## LiAgGa2Se4 in I-42m
BEEF-vdW results
calculated band gap: 0.64 eV
measured: Li0.5Ag0.5GaSe2 (alloy, I-42d): band gap 2.2 eV

## Co3 Ni2 Pd1 in No. 187, -1.5% (11-20) biaxial strain, out-of-plane dimension fixed
r2SCAN results
calculated band gap: 0.00 eV

## Li1 Rh1 Sb1 Sc1 in No. 216
DD-r²SCANH results
calculated band gap: 1.20 eV

## Sc2YAl2N5 in R-3m
HSE06 results
calculated band gap: 1.47 eV

## B2 C1 Lu1 Ni2 in No. 139, uniaxially strained by +0.5% along [001]
SCAN results
calculated band gap: 0.00 eV
measured: unstrained B2 C1 Lu1 Ni2 (I4/mmm): band gap 0 eV (a metal, no gap)

## CdHgO2 in R-3m
r²SCANh results
calculated band gap: 1.56 eV

## C1 Cu1 N2 in No. 14
r²SCAN+rVV10 results
calculated band gap: 0.00 eV

## Zn2GaAl in C2/m, at 4 GPa
AM05 results
calculated band gap: 0.00 eV

## Ba3 Bi1 Br1 Ca1 Te2 in No. 71
evGW0@PBEsol results
calculated band gap: 1.37 eV

## Pb2BiSbSe5 in Cm
HISS results
calculated band gap: 1.18 eV

## TiRhCu2 in P4/mmm
HSE06 results
calculated band gap: 0.00 eV

## W3Mo3Al2 in P-4m2
r2SCAN results
calculated band gap: 0.00 eV